DFT results

PBE+D4 predicts that S [P3_121, #152] (remark: without LO-TO splitting) has a highest zone-center phonon frequency of 458 cm⁻¹. In experiments on S (orthorhombic S8, Fddd), the highest zone-centre phonon is 470 cm⁻¹ (powder, Raman). LDA gives Cs2Rb2PCl [R-3m, #166] an elastic constant C44 of 5.35 GPa, a Poisson's ratio (Hill average) of 0.317, a longitudinal speed of sound in a polycrystal of 2.460 km/s, a transverse speed of sound in a polycrystal of 1.275 km/s and an elastic Debye temperature of 122.7 K. GGA-PBE gives YO [F-43m] (-2% biaxial strain in the (110) plane) a volume of 18.1 Å³ per atom. GGA-PBE gives ZrHf [P-6m2, #187] a transverse speed of sound in a polycrystal of 2.173 km/s and an elastic Debye temperature of 254.2 K. GGA-PBEsol gives FeNi [P-6m2, #187] (-2.4% [1-100] uniaxial strain, lateral dimensions fixed) a mean distance to the nearest neighbour of 2.428 Å, a shortest distance from Fe to its first shell of neighbours of 2.428 Å and a longest distance from Fe to its first shell of neighbours of 2.476 Å. optB88-vdW predicts that Bi3SbSeTe5 [Pm, #6] (-2.4% uniaxial deformation along [100]) has a calculated smallest direct gap of 0.272 eV. SevenNet-0 (machine-learned potential) gives SnSrHf2O6 [P4/mmm] a bulk modulus of 171 GPa. GFN1-xTB (tight binding) gives SiSn [Imm2, #44] a volume of 27.1 Å³ per atom.